We ran PBE+D3(BJ) on VPt2Se4Te2 [P-3m1] (+2% biaxial strain in the (0001) plane) and found that its net magnetic moment μ is 0.17 μB per atom.
We ran PBEsol on O3-sodium chromium oxide [R-3m, #166] (under uniaxial strain of -3% in the [1-100] direction, other dimensions fixed) (remark: not the ground state) and found that its net magnetic moment μ is 0.75 μB per atom.
When CdCuO2 [P3m1] (+2.4% uniaxial strain along [0001]) is calculated with LDA, the net magnetic moment μ is 0.00 μB per atom.
When Co3La2 [Cmce, #64] ((001) biaxial strain, ε = +2%) is calculated with LDA, the net magnetic moment μ is 0.38 μB per atom.
When NiMnB2P2 [Pm, #6] is calculated with PBEsol, the net magnetic moment μ is 0.31 μB per atom.
When AlCo2Ti [P4/mmm, #123] (uniaxial strain ε = -3% along [001]) is calculated with LDA, the net magnetic moment μ is 0.04 μB per atom. Measurements on unstrained AlCo2Ti (Fm-3m) find a saturation moment per atom of 0.1875 μB (5 K, SQUID magnetometry).
When Mg2MnTa2O8 [C2/c] is calculated with r²SCAN, the net magnetic moment μ is 0.00 μB per atom.
When NiFe [C2/m] is calculated with LDA, the net magnetic moment μ is 1.63 μB per atom. Experiment gives Fe0.5Ni0.5 (alloy, Fm-3m) a saturation moment per atom of 1.65 μB (magnetisation).
We ran LDA on VTiCa2O6 [P4/mmm, #123] (P = 6 GPa) (remark: doubtful) and found that its net magnetic moment μ is 0.00 μB per atom.
We ran PBEsol on HgBa2CoO4 [P4/mmm] and found that its net magnetic moment μ is 0.23 μB per atom.
When Al8FeCa3Ba2 [R3m, #160] is calculated with PBE, the net magnetic moment μ is 0.16 μB per atom.
When Sn7Cu3Ni4 [P3m1, #156] (constrained to the Ni4Cu3In7 lattice) is calculated with LDA, the net magnetic moment μ is 0.04 μB per atom.
When KFeGe3O8 [P-1] is calculated with r²SCAN, the net magnetic moment μ is 0.00 μB per atom.
When InMnLiF6 [P321, #150] is calculated with PBE+U, the net magnetic moment μ is 0.56 μB per atom.
We ran PBE on C14 Laves phase NbFe2 [P63/mmc] (+1% biaxial strain in the (0001) plane) and found that its net magnetic moment μ is 0.78 μB per atom.
We ran PBE on NiFe3B2 [Fmm2, #42] and found that its net magnetic moment μ is 0.98 μB per atom.